According to PBE+D3, half-Heusler AuMgSn (+2.4% [110] uniaxial strain, lateral dimensions fixed) has a density of states within about 0.2 eV of the Fermi level of 0.337 states/eV per atom, a mean Fermi velocity of 10.08 10⁵ m/s, an energy relative to the unstrained cell of 4.671 meV/atom and a uniaxial stress, positive in tension of 2.602 GPa.
At the GGA-PBEsol level, B2 MnZn (Pm-3m) shows a volume of 13.0 Å³/atom. In experiments on it, the volume is 14.47 Å³/atom (diffraction).